DFT results

PET-OMat-S (machine-learned potential) gives α-CaF₂ (+2% biaxial strain in the (110) plane) a mean κ_lat (T = 300 K) of 4.994 W m-1 K-1 and a κl,avg (300 K, no isotope scattering) of 5.005 W m-1 K-1. As measured, unstrained CaF2 (Fm-3m) has a thermal conductivity of 9.7 W/(m K) (295 K, two-strip method).
PET-MAD-S 1.6 (machine-learned potential) predicts that CaSe in R3m has a mean κ_lat (T = 300 K) of 5.476 W m-1 K-1, a lattice thermal conductivity perpendicular to the c axis at room temperature of 5.558 W m-1 K-1, a lattice thermal conductivity in the c direction at room temperature of 5.310 W m-1 K-1 and a κl,avg (300 K, no isotope scattering) of 5.711 W m-1 K-1.
DFT-PBEsol predicts that CdHg₄Te₅ in I4̄m2 (remark: doubtful: two programs disagree under PBEsol) has a mean κ_lat (T = 300 K) of 1.377 W m-1 K-1, a lattice thermal conductivity perpendicular to the c axis at room temperature of 1.473 W m-1 K-1 and a κl,avg (300 K, no isotope scattering) of 1.381 W m-1 K-1.
PET-MAD-S 1.6 (machine-learned potential) predicts that Al₂SbBi in I4̄2d has a mean κ_lat (T = 300 K) of 17.80 W m-1 K-1, a lattice thermal conductivity perpendicular to the c axis at room temperature of 18.02 W m-1 K-1, a lattice thermal conductivity in the c direction at room temperature of 17.36 W m-1 K-1 and a κl,avg (300 K, no isotope scattering) of 17.92 W m-1 K-1.
DFT-PBEsol gives NaMgBN₂ in I4̄m2 (remark: doubtful) a mean κ_lat (T = 300 K) of 7.537 W m-1 K-1, a lattice thermal conductivity perpendicular to the c axis at room temperature of 9.265 W m-1 K-1, a lattice thermal conductivity in the c direction at room temperature of 4.080 W m-1 K-1 and a κl,avg (300 K, no isotope scattering) of 7.579 W m-1 K-1.
DFT (r2SCAN) predicts that Cu2ZnSnSe4 in I-42m (remark: doubtful) has a mean κ_lat (T = 300 K) of 6.907 W m-1 K-1, a lattice thermal conductivity perpendicular to the c axis at room temperature of 7.092 W m-1 K-1, a lattice thermal conductivity in the c direction at room temperature of 6.536 W m-1 K-1 and a κl,avg (300 K, no isotope scattering) of 6.984 W m-1 K-1. When it is measured, the thermal conductivity is 3.2 W/(m K) (stannite, 298 K).
DFT-PBEsol gives InGaPSb in R3m (remark: doubtful: two programs disagree under PBEsol; metallic, and in good metals electrons carry most of the heat; the lattice part leaves out scattering by electrons, so may be too high) a mean κ_lat (T = 300 K) of 6.479 W m-1 K-1, a lattice thermal conductivity perpendicular to the c axis at room temperature of 6.828 W m-1 K-1, a lattice thermal conductivity in the c direction at room temperature of 5.782 W m-1 K-1 and a κl,avg (300 K, no isotope scattering) of 6.513 W m-1 K-1.
DFT (r2SCAN) gives Li₂MgHgSb₂ in P4̄m2 a mean κ_lat (T = 300 K) of 1.463 W m-1 K-1, a lattice thermal conductivity perpendicular to the c axis at room temperature of 1.603 W m-1 K-1, a lattice thermal conductivity in the c direction at room temperature of 1.181 W m-1 K-1 and a κl,avg (300 K, no isotope scattering) of 1.478 W m-1 K-1.